Simulation summary

crystal	space group	system	measured	method	remark	result
calcite-type iron borate	-	-	ordered moment = 4.7 μB (for Fe, 77 K)	r2SCAN	-	hole mass (harmonic mean over directions) 1.042 m_e; largest spin moment on one atom 4.109 μB
Sn2HfH8	C2/m	-	-	r2SCAN+rVV10	doubtful: it includes the strain energy of another functional's geometry	energy of formation 0.20 eV/atom
rock salt neptunium monosulfide	-	+0.8% biaxial strain in the (001) plane	-	PBEsol	-	volume 19.9 Å³/atom
Ba2PbMoO6	I4/m	-	-	PBEsol	-	computed band gap 1.26 eV
Ba6Ni5O15	R32	-	-	PBEsol	-	largest spin moment on one atom 1.482 μB
chalcopyrite magnesium silicon phosphide	-	-	band gap = 2.34 eV (chalcopyrite, UV-vis-NIR transmittance)	QSGW	-	computed band gap 2.25 eV
Co3Pt2	P-3m1	-0.75% biaxial strain in the (0001) plane	-	SOGGA11	-	volume 13.1 Å³/atom
MnFe2PdCo2	P4mm	-	-	HSEsol	-	net moment 2.48 μB/atom
Sc6Zn4CdSi	Cmmm	-	-	r2SCAN	-	elastic Debye temperature 379.3 K
β-magnesium pyrophosphate	C2/m	-	-	PBEsol	doubtful	hole mass (harmonic mean over directions) 2.180 m_e
Ti2Mn4Al3	P-3m1	-	-	PET-OMat-S (machine-learned potential)	without LO-TO splitting	top optical phonon 377 cm-1
TiRu2Si	Fm-3m	+1% uniaxial strain along [110], other dimensions held	-	LDA	-	density of states within about 0.2 eV of the Fermi level 0.036 states/eV per atom